Calculated properties

According to PET-OMat-S (machine-learned potential), body-centered tetragonal zinc monoxide (-2.25% uniaxial strain along [100], other dimensions held) (remark: without LO-TO splitting) has a top zone-centre optical mode of 565 cm^-1. In experiments on unstrained ZnO (P63mc), the highest zone-centre phonon is 551.7 cm⁻¹ (single crystal, 10 K, inelastic neutron scattering). According to DFT-PBE, Fe6GaAs [P-6m2] (spins alternating (0001) planes) has an a-axis lattice constant of 5.069 angstrom, a c lattice constant of 4.296 angstrom, a density of 8.334 g cm⁻³ and a mean NN distance of 2.500 angstrom. According to DFT (r2SCAN), A15 AlMo3 (+1.2% biaxial strain in the (001) plane) has a cell volume per atom of 15 Å3/atom. At the hybrid DFT (HSE06) level, In2CS [R3m] shows a computed bandgap energy of 0.5 eV. According to DFT-PBEsol, SnCu2Ag [Amm2, No. 38] has an a-axis lattice constant of 4.374 angstrom, a b-axis lattice constant of 5.664 angstrom, a c lattice constant of 9.957 angstrom, a density of 9.523 g cm⁻³, a mean NN distance of 2.686 angstrom and a minimum distance from Ag to its nearest neighbors of 2.700 angstrom. At the DFT-PBE level, Si2CGe [P-4m2, No. 115] (+2% uniaxial strain along [110]) (remark: doubtful) shows a DOS within ~0.2 eV of E_F of 0.061 states/eV per atom. According to DFT-PBE, GeSi2N4 [P21/m, No. 11] (remark: doubtful) has an E_form of -0.7 eV per atom. At the PET-OMat-S (machine-learned potential) level, Ni5Ga2Al3 [P4/mmm] shows a modulus of rigidity (Hill average) of 60.54 GPa, an aggregate Young's modulus Y (VRH) of 160.6 GPa, a C11 of 190.8 GPa, a C12 of 136.5 GPa, a C13 of 135.9 GPa and a C33 of 191.1 GPa. At the PET-OMat-S (machine-learned potential) level, Sn3Ge4S7 [C2/m, No. 12] shows an E_form of -0.3 eV per atom. According to DFT-PBE, ordered In0.4Ga0.4Al0.2Sb [Imm2, No. 44] (+1.5% biaxial strain in the (001) plane) has a mean biaxial stress (tension positive) of 0.920 GPa. At the DFT-PBE level, ordered Mg0.375Zn0.625O [Pm, No. 6] (+1.5% shear strain between [001] and [010]) shows a computed bandgap energy of 1.5 eV. At the DFT (r2SCAN) level, Ni4SiGe [P-6m2] shows an E_form of -0.3 eV per atom. At the CHGNet 0.3.0 (machine-learned potential) level, a sheet of VOBr (+1% uniaxial strain along a shortest lattice vector) shows a strain energy of 0.341 meV atom⁻¹ and a uniaxial stress (tension positive) of 0.515 N/m. At the PBE0@PBE level, thortveitite-type Mg2As2O7 [C2/m] (+3% biaxial strain in the (010) plane) shows a computed bandgap energy of 5.6 eV. According to DFT (LDA), ordered Zr0.5Ti0.5O2 [Cmmm, No. 65] (+3.6% biaxial strain in the (001) plane) has a first-shell Ti bond distance (max.) of 2.010 angstrom and a strain perpendicular to the (001) plane of -2.148 %. According to PET-OMat-S (machine-learned potential), Ni3PtSiGe3 [Pm, No. 6] (-1.2% biaxial strain in the (001) plane) has a cell volume per atom of 14 Å3/atom.